DFT results

Q: What does TM give for Ag5Cu3 [P4/mmm]?
A: The density of states N(E) averaged over approximately E_F ± 0.2 eV is 0.283 states/eV per atom.

Task: estimate the PET-OMat-S (machine-learned potential) result for Ni2YZn3 [Cmmm] (remark: without LO-TO splitting).
Answer: ω_max(Γ) 271 cm^-1

Q: What does GFN1-xTB (tight binding) give for In5N4P [R3m]?
A: The c44 is 22.49 GPa, the VRH Poisson's ratio is 0.338, the hardness (Vickers, empirical estimate) is 3.841 GPa, the longitudinal wave speed c_L in a polycrystal is 4.254 km/s, the transverse acoustic velocity v_T in polycrystalline form is 2.103 km/s and the Θ_D (elastic) is 263.0 K.

Task: estimate the PET-OMAD-S (machine-learned potential) result for AgAu2Y [P4/mmm].
Answer: modulus of rigidity (Hill average) 21.72 GPa, polycrystalline Young's modulus (Hill) 60.74 GPa, c11 125.6 GPa, c12 77.62 GPa, c13 92.21 GPa and c33 122.5 GPa

Task: estimate the DFT (LDA) result for F2IRb [P63/mmc].
Answer: volume 25.9 Å^3/atom

Q: What does MS-PBEl give for Heusler Ru2SnZr ((001) plane strained biaxially by +0.5%)?
A: The volume is 16.7 Å^3/atom.

Task: estimate the PET-MAD-S 1.6 (machine-learned potential) result for Cu2Ir [P-3m1] (remark: without LO-TO splitting).
Answer: ω_max(Γ) 240 cm^-1

Q: What does DFT (LDA) give for Sr2SnI6 [C2/m] (-1.5% biaxial strain in the (001) plane)?
A: The strain energy E_s is 1.657 meV/atom and the average in-plane stress (tensile positive) is -0.463 GPa.

Task: estimate the HISS+SOC result for Ba2Ca2ClSbTe2 [I4/mmm] (remark: doubtful: it includes the strain energy of another functional's geometry).
Answer: ΔE_mix vs. I4/mmm Ba4SbTe2Cl and I4/mmm Ca4SbTe2Cl 48.15 meV/atom

Task: estimate the r²SCAN+D3(BJ) result for CsNO3 [Pmmn].
Answer: volume 17.2 Å^3/atom
Measurements on CsNO3 (P31) find a volume of 18.00 Å³/atom (diffraction).

Q: What does DFT (PBEsol) give for ordered Ga0.8Al0.2P [R3m]?
A: The wavenumber of the lowest-lying optical phonon at the Brillouin zone centre (negative if imaginary) is 56.09 cm^-1, the average high-frequency dielectric constant is 10.14, the directionally averaged lattice thermal conductivity κ_L at room temperature is 53.60 W m-1 K-1, the κ_L perpendicular to c at room temperature is 60.76 W m-1 K-1, the Tr(κ_L)/3 at room temperature with zero isotopic mass variance is 56.12 W m-1 K-1 and the directionally averaged long-wavelength refractive index is 3.185.

Q: What does DFT (r2SCAN) give for SrAgPO4 [Cmcm]?
A: The calculated bandgap is 2.50 eV.